First-principles data

* Pt3B in P6_3/mcm: r2SCAN volume per atom 13.6 A^3/atom
* Sc2Hg4Zn in P4/mmm: PBEsol volume per atom 20.8 A^3/atom
* Zr7WB16 in P6/mmm: r2SCAN volume per atom 10.0 A^3/atom
* ordered Sn0.5Ge0.5Te in Pmc2_1: r2SCAN+rVV10 volume per atom 30.2 A^3/atom
* ThCuPO in P4/nmm: r2SCAN volume per atom 15.7 A^3/atom
* Cs2UO4 in I4/mmm: r2SCAN+rVV10 volume per atom 20.2 A^3/atom
* Ba2PdH4 in Pnma: r2SCAN+rVV10 volume per atom 17.5 A^3/atom
* Sc3In2B4 in P-3m1: r2SCAN volume per atom 14.4 A^3/atom
* NaScHf2S6 in C2/m: r2SCAN volume per atom 24.0 A^3/atom
* KMgBO3 in P2_13: HSEsol volume per atom 12.9 A^3/atom; vs measured: volume = 13.30 Å³/atom (295 K, diffraction)
* Ca3Ga2As2S2 in R-3m: r2SCANh volume per atom 22.9 A^3/atom
* NaGeN in Pnma: optB86b-vdW volume per atom 15.5 A^3/atom
* YFe2Si3 in P-3m1: PBEsol volume per atom 14.1 A^3/atom
* (CO2)(SO2F2) in P-42_1m: r2SCAN+rVV10 volume per atom 13.7 A^3/atom
* Na6(CO3)2S in P-1: r2SCAN volume per atom 14.9 A^3/atom
* NaGaS2 in P3m1: r2SCAN volume per atom 21.8 A^3/atom
* Ti3Cr2Ge3 in P6_3/mcm: r2SCAN volume per atom 15.1 A^3/atom
* BiCdO2Br in Amm2: r2SCAN+D4 volume per atom 20.0 A^3/atom
* Mn3Bi in Cmcm: r2SCAN volume per atom 19.3 A^3/atom
* spinel Cd2SiO4: r2SCAN+rVV10 volume per atom 11.6 A^3/atom
* Ca(BF4)2 in I4_1/acd: r2SCAN volume per atom 13.4 A^3/atom; vs measured: Ca(BF4)2 (Pbca): volume = 12.56 Å³/atom (diffraction)
* Ba6Mg21Al2 in I4/mmm: r2SCAN volume per atom 29.4 A^3/atom
* MgF2 in Pnma: r2SCAN+rVV10 volume per atom 11.2 A^3/atom; vs measured: MgF2 (P42/mnm): volume = 10.87 Å³/atom (diffraction)
* TaSeBr in Pmn2_1: vdW-DF-cx volume per atom 23.1 A^3/atom
* Ni3Ta7O20 in Cmm2: r2SCAN volume per atom 11.4 A^3/atom
* chalcopyrite CuFeS2: r2SCAN volume per atom 17.9 A^3/atom; vs measured: volume = 18.22 Å³/atom (diffraction)
* Hf6Ta3Sn4C6 in P-3m1: PBEsol volume per atom 15.4 A^3/atom
* FeRu2OsGeSi3 in P2_1: r2SCAN volume per atom 13.1 A^3/atom
* HgZn36Mn2PtTe40 in Pm: r2SCAN+rVV10 volume per atom 28.4 A^3/atom
* Ba3Cu2Se2F4 in I4/mmm: HSE06 volume per atom 20.5 A^3/atom
* GaGe3 in I-42d: r2SCAN+rVV10 volume per atom 22.8 A^3/atom
* Bi2MgO4 in P4/ncc, without spin polarization: HSE06 volume per atom 15.8 A^3/atom